{"formula": "CdMg4O5", "sg": "I-4m2", "case": "-0.8% biaxial strain in the (001) plane", "xc": "SCAN", "theoretical E_g [eV]": 2.30}
{"formula": "Pr2CN2O2", "sg": "No. 164", "case": "uniaxial [11-20] strain of -0.75%", "xc": "DFT-PBEsol", "average Poisson strain [%]": 0.240}
{"formula": "WRu", "sg": "No. 123", "xc": "DFT-PBEsol", "theoretical density [g/cm^3]": 16.25, "nearest-neighbor distance averaged over all atoms [Å]": 2.732, "cell parameter a [Å]": 2.760, "c lattice constant [Å]": 3.823, "W-site bond length averaged over the 14 nearest neighbours [Å]": 2.896}
{"formula": "Sr5Bi3", "sg": "No. 193", "case": "uniaxial [11-20] strain of +1.5%", "xc": "DFT-PBEsol", "cell parameter a [Å]": 9.656, "c lattice constant [Å]": 7.379, "theoretical density [g/cm^3]": 5.885, "nearest-neighbor distance averaged over all atoms [Å]": 3.363, "minimum distance from Sr to its nearest neighbors [Å]": 3.304, "first-shell Sr bond distance (max.) [Å]": 4.142, "experimental value": "unstrained Sr5Bi3 (Mn5Si3 type, P63/mcm): a = 9.63, c = 7.67 Å, density = 5.77 g/cm³ (X-ray diffraction)"}
{"formula": "lacunar spinel Mo4GaSe8", "case": "-0.5% equibiaxial strain in (111)", "xc": "DFT-PBEsol", "maximum atom-resolved spin moment [μB]": 0.149, "elastic strain energy [meV atom⁻¹]": 0.014, "mean in-plane stress (negative in compression) [GPa]": -0.539}
{"formula": "Ti4CoIr3Sb4", "sg": "No. 215", "xc": "DFT-PBEsol", "theoretical E_g (direct) [eV]": 0.885}
{"formula": "GeS (germanium monosulfide)", "sg": "No. 160", "xc": "r2SCAN+rVV10", "lowest zone-center optical phonon frequency (negative if imaginary) [cm⁻¹]": 142.8}
{"formula": "NaAlAsI", "sg": "No. 69", "case": "-0.5% equibiaxial strain in (010)", "xc": "DFT-PBE", "theoretical E_g [eV]": 1.15}
{"formula": "Mg3CdZn4O8", "sg": "No. 6", "xc": "mBJ", "hole effective mass (harmonic mean over directions) [m₀]": 1.542}
{"formula": "Pd2Si (palladium silicide)", "sg": "No. 189", "case": "-1% equibiaxial strain in (0001)", "xc": "MACE-MPA-0 (machine-learned potential)", "atomic volume [Å³ per atom]": 14.4, "experimental value": "unstrained Pd2Si (P-62m): volume = 13.94 Å³/atom (diffraction)"}
{"formula": "RuNiGeSi", "sg": "No. 6", "xc": "SevenNet-0 (machine-learned potential)", "remark": "without LO-TO splitting", "highest optical phonon frequency at Γ [cm⁻¹]": 345}
{"formula": "AlV", "sg": "P-6m2", "xc": "DFT-r2SCAN", "density of states within about 0.2 eV of the Fermi energy [states/eV per atom]": 0.551}
{"formula": "In4PBi3", "sg": "Amm2", "case": "+0.5% uniaxial strain along [010]", "xc": "DFT-PBE", "density of states within about 0.2 eV of the Fermi energy [states/eV per atom]": 0.441}
{"formula": "hexagonal zinc telluride", "sg": "No. 186", "xc": "PBE+D3(BJ)", "atomic volume [Å³ per atom]": 28.2, "experimental value": "volume = 27.59 Å³/atom (diffraction)"}
{"formula": "Fe4Co5Ni", "sg": "No. 123", "case": "uniaxial [100] strain of -1.5%", "xc": "DFT-r2SCAN", "c lattice constant [Å]": 14.13, "theoretical density [g/cm^3]": 8.549, "nearest-neighbor distance averaged over all atoms [Å]": 2.428, "minimum distance from Co to its nearest neighbors [Å]": 2.409, "first-shell Co bond distance (max.) [Å]": 2.846, "average Poisson strain [%]": 0.553}
{"formula": "W3MoS8", "sg": "Imm2", "case": "+2.25% shear strain between [100] and [010]", "xc": "PBE+D3(BJ)", "theoretical E_g (direct) [eV]": 1.524, "experimental value": "Mo0.25W0.75S2 (alloy, P63/mmc): optical gap = 1.9 eV (1 layer, reflectance contrast at room temperature)"}
{"formula": "Nb7V", "sg": "No. 10", "case": "uniaxial [010] strain of +2.4%", "xc": "DFT-PBEsol", "first-shell Nb bond distance (max.) [Å]": 3.305, "average Poisson strain [%]": -1.078}
{"formula": "In3La", "sg": "Pm-3m", "xc": "DFT-PBE", "bulk modulus B [GPa]": 50}
{"formula": "PtZnSi", "sg": "No. 216", "xc": "DFT-r2SCAN", "ΔH_f [eV atom⁻¹]": -0.46}
{"formula": "Fe", "sg": "I4/mmm", "case": "-3% biaxial strain in the (100) plane", "xc": "DFT-PBEsol", "magnetic moment per atom [μ_B/atom]": 0.00, "experimental value": "Fe (bct, I4/mmm): saturation moment per atom = 2.2 μB (40 K, 0.8 nm film on MgO(001), Au capped, polarised neutron reflection)"}
{"formula": "PtCoGeSi", "sg": "No. 11", "xc": "optB88-vdW", "density of states within about 0.2 eV of the Fermi energy [states/eV per atom]": 0.220}
{"formula": "CrFeCo2N4", "sg": "No. 8", "xc": "MACE-MPA-0 (machine-learned potential)", "bulk modulus B [GPa]": 84}
{"formula": "hexagonal WSi2", "sg": "P6222", "case": "+2% biaxial strain in the (11-20) plane", "xc": "DFT-PBEsol", "elastic strain energy [meV atom⁻¹]": 16.57, "mean in-plane stress (negative in compression) [GPa]": 9.662}
{"formula": "BeLa2Sb2Te", "sg": "P-6m2", "case": "at 3 GPa", "xc": "DFT-PBE", "atomic volume [Å³ per atom]": 36.1}